Within r2SCAN+U, Cu4O3 (I41/amd) is found to have a site magnetic moment (max.) of 0.64 μB, a magnetization of 0.00 T and an energy gain of the FM state over the most stable alternative spin configuration of -18 meV per magnetic atom. Experiment gives Cu4O3 (I41/amd) an ordered moment of 0.46 μB (single crystal, for Cu, single-crystal neutron diffraction).
Within r2SCAN, LaMg2Ni9 (R-3m) is found to have a site magnetic moment (max.) of 0.45 μB, a magnetization of 0.23 T, an absolute spin polarisation at the Fermi level of 50 % and an energy gain of the FM state over the most stable alternative spin configuration of 12 meV per magnetic atom.